First-principles data

With GW (G0W0@r2SCAN), we obtain for Ga2InSe3 (space group Cm, No. 8) (start: r²SCAN) a theoretical electronic band gap of 1.82 eV. With r2SCAN meta-GGA, we obtain for InHS2 (space group Pmn21) a cell volume per atom of 19.9 Å³ per atom. With DFT (PBEsol), we obtain for La6LuGa (space group Fm-3m) a mass per unit volume of 7.41 g/cm3 and a density of states at the Fermi level of 0.95 per eV per atom. With HSE06 hybrid DFT, we obtain for Zn2CuCa2P3 (space group P63/mmc, No. 194) a theoretical minimum direct band gap of 1.28 eV. With phonons at Γ and the response to a field (r2SCAN+rVV10), we obtain for Cd3AgLuSe5 (space group P3m1, No. 156) (temperature: 300, bands: hse06, carriers: electrons, doping: 19) a low-frequency dielectric constant used as input to AMSET of 11.9 and an effective polar phonon energy of 22 meV. With r2SCAN meta-GGA, we obtain for NiAs-type vanadium monophosphide (space group P63/mmc, No. 194) (treated as non-magnetic) a cell volume per atom of 13.3 Å³ per atom. Experiment gives VP (P63/mmc) a volume of 13.62 Å³/atom (diffraction). Calculations on PbTl4I6 (space group P4/mnc, No. 128) with r2SCAN+rVV10 yield a dn_avg/dP of 97.67 10⁻³ per GPa, a highest photoelastic stress coefficient of 72.6 per TPa, a max. AOFM for longitudinal acoustic waves of 407.83 10⁻¹⁵ s³/kg and a maximum n⁷p²/(ρv) for Brillouin scattering of 1687.2 10⁻⁹ m² s/kg. Calculations on LaBN2 (space group R-3m) with r2SCAN, Reuss's bound at 300 K yield a bulk modulus in the Reuss approximation at T = 300 K from the r2SCAN meta-GGA of 102 GPa. Calculations on TaTi2 (space group P6/mmm, No. 191) with DFT (PBEsol) yield a theoretical electronic band gap of 0.00 eV. With DFT (PBEsol), we obtain for Bi4La3Ba (space group Pm-3m, No. 221) an ωln of 7.9 meV and an electron–phonon coupling constant times mean square phonon energy of 28 meV². Calculations on Cu3Te2Se (space group Pmmn) with r2SCAN+rVV10 yield a cell volume per atom of 21.3 Å³ per atom. With r2SCAN+rVV10, we obtain for orthorhombic germanium(II) selenide a CBM effective mass of 0.26 m_e. Calculations on HgTlLi3Te3 (space group Pmm2, No. 25) with r2SCAN+rVV10 yield a cell volume per atom of 27.5 Å³ per atom. Calculations on niobium(IV) telluride (space group Fd-3m, No. 227) with r2SCAN+rVV10 yield a cell volume per atom of 27.1 Å³ per atom. In the lab, NbTe2 (C2/m) shows a volume of 26.20 Å³/atom (diffraction). Calculations on Au2PdO4 (space group Cmmm, No. 65) with r2SCAN meta-GGA yield a mass per unit volume of 8.95 g/cm3 and an atomisation energy per atom of 3.45 eV per atom. With an independent-particle absorption spectrum (r2SCAN+D4, shifted to HSE06's gap), we obtain for WAlO4 (space group C2/m, No. 12) an ion-clamped dielectric constant within the independent-particle approximation (IPA) of 5.36, a linear absorption coefficient at a wavelength of 350 nm of 1.05 per μm and a theoretical energy of the absorption threshold above the fundamental gap of 0.09 eV.